GW (G₀W₀@PBE) run on cubic Al3GaN4 (Pm-3m), under an applied pressure of 8 GPa finished: computed bandgap energy = 3.62 eV; vs lab value: Al0.75Ga0.25N (alloy, wurtzite, P63mc): band gap 5.25 eV (film, 300 K, deep-UV photoluminescence)
LDA run on bcc Ni (remark: doubtful: the cell is unstable against strain in DFT) finished: elastic constant C11 = 226.0 GPa, elastic constant C12 = 267.2 GPa, elastic constant C44 = 176.2 GPa
PBE run on triclinic In5NP3As (P1), P1 site ordering finished: average volume per atom = 24.6 A^3/atom
TPSS run on tetragonal Mn6Hg2CN (P4/mmm) finished: average DOS within approximately ±0.2 eV of the Fermi level = 0.568 states/eV per atom, spin polarisation of the electronic states near the Fermi level = -40.65 %, maximum local spin moment = 3.252 μ_B
PBEsol run on ZnBi2Te4, two-dimensional (2D) nanosheet finished: ionisation energy = 5.12 eV
PBE run on cubic MnPt (Pm-3m) (remark: not the ground state) finished: average DOS within approximately ±0.2 eV of the Fermi level = 0.555 states/eV per atom, average electron speed at the Fermi level = 6.253 10⁵ m/s, spin polarisation of the electronic states near the Fermi level = -36.81 %, maximum local spin moment = 3.821 μ_B; vs lab value: MnPt (tetragonal, P4/mmm): ordered moment 4.3 μB (for Mn, 290 K)
r²SCAN+rVV10 run on ZrSiTe (P4/nmm), -2% uniaxial strain along [110] (remark: doubtful: it relaxed to a cell whose proportions differ from the given one's by over 8%; without LO-TO splitting) finished: highest optical phonon frequency at Γ = 341 cm⁻¹
PBEsol run on Ga3AlN4 (Cm) finished: ΔHf = -0.80 eV/atom
LDA run on trigonal SnSi3 (P3m1), +1.2% [1-100] uniaxial strain finished: softest optical mode frequency at q = 0 (negative if unstable) = 70.79 cm⁻¹
HSE06@PBE run on YIn2AlO6 (R3) finished: computed smallest direct gap = 3.965 eV
PW91 run on rhombohedral MgZnGe2O6 (R3), at the lattice parameters of MgZnSn2O6 finished: me* = 0.22 m0
PBEsol run on cubic perovskite BaZrO3, -2.4% [001] uniaxial strain finished: average volume per atom = 14.5 A^3/atom; vs lab value: unstrained BaZrO3 (Pm-3m): volume 14.73 Å³/atom (diffraction)
PW91 run on trigonal TiO2 (P3_221) finished: average volume per atom = 19.4 A^3/atom; vs lab value: TiO2 (P42/mnm): volume 10.41 Å³/atom (diffraction)
PBE run on monoclinic K4Na4SiGe3As8 (C2), biaxially strained by -2.4% in the (001) plane finished: me* = 1.06 m0
LDA run on SnSTe (P-6m2), on the lattice of ReSTe finished: average DOS within approximately ±0.2 eV of the Fermi level = 0.428 states/eV per atom
PBEsol run on tetragonal Th2Al (I4/mcm) finished: average DOS within approximately ±0.2 eV of the Fermi level = 0.991 states/eV per atom, isotropic shear modulus μ (Hill approximation) = 28.84 GPa, Young's modulus E in the Hill approximation = 76.43 GPa, elastic constant C11 = 103.2 GPa, elastic constant C12 = 52.52 GPa, elastic constant C13 = 64.78 GPa
PBEsol run on tetragonal FePd3PtNi3 (P-4m2), at the lattice parameters of FeCo3PtNi3 finished: net magnetic moment μ = 0.66 μB per atom
r2SCAN run on orthorhombic HfZrTi2Si8 (Amm2), biaxially strained by -2% in the (001) plane finished: average DOS within approximately ±0.4 eV of the Fermi level = 0.232 states/eV per atom, strain energy per atom = 13.05 meV per atom, half-trace of the in-plane stress tensor (compression negative) = -6.977 GPa
r2SCAN run on MgCdSn2O6 (R3) finished: me* = 0.24 m0
PBE run on Hf3ZrN2 (Amm2), -0.75% biaxial strain in the (100) plane finished: average volume per atom = 15.5 A^3/atom
MACE-MPA-0 (machine-learned potential) run on SnSiS2Se2, sheet, +6% biaxial strain in its plane finished: strain energy per atom = 73.79 meV per atom, mean in-plane stress (σxx + σyy)/2 (negative in compression) = 4.381 N/m
PBEsol run on rhombohedral BiIn3O6 (R3) finished: me* = 0.78 m0
PBE run on Zintl phase NaTl finished: average DOS within approximately ±0.2 eV of the Fermi level = 0.411 states/eV per atom, average electron speed at the Fermi level = 6.686 10⁵ m/s, ħω_p (directional average) = 3.969 eV, product of resistivity and electron mean free path, averaged over directions = 21.66 10⁻¹⁶ Ω m²
GFN1-xTB (tight binding) run on monoclinic In2Ga3AlN6 (Pm), biaxially strained by +0.75% in the (001) plane finished: strain energy per atom = 0.853 meV per atom, half-trace of the in-plane stress tensor (compression negative) = 1.265 GPa
r2SCAN run on AlS, two-dimensional (2D) nanosheet finished: EA = 3.37 eV
PET-MAD-S 1.6+D3(BJ) (machine-learned potential) run on MgZnSi2N4 (Pc) finished: average volume per atom = 10.3 A^3/atom
PBE run on Mg5Hg (P2/m), on the lattice of Mg5Zn finished: computed bandgap energy = 0.00 eV
PBEsol run on quartz (SiO2) (P3_121) finished: ρ_calc = 2.592 g cm⁻³, nearest-neighbor distance averaged over all atoms = 1.619 Å, a-axis length = 4.950 Å, c-axis length = 5.442 Å, closest interatomic contact involving silicon = 1.619 Å; vs lab value: density 2.6 g/cm³ (α-quartz, single crystal), a = 4.91, c = 5.371 Å (α-quartz, natural mineral, XRD Rietveld)
RPBE run on TiZrGe (Cmcm), +1.2% biaxial strain in the (001) plane finished: average volume per atom = 19.2 A^3/atom
PBE run on tetragonal SiZrO4 (I-4m2), biaxially strained by -2.4% in the (001) plane finished: (001) out-of-plane strain = 2.318 %
PBE+D3(BJ) run on trigonal TaPF (P3m1) finished: average volume per atom = 16.3 A^3/atom
PBEsol run on rhombohedral NaAgClBr (R3m), biaxially strained by +1.5% in the (0001) plane finished: softest optical mode frequency at q = 0 (negative if unstable) = 70.68 cm⁻¹, average electronic part of the relative permittivity = 3.869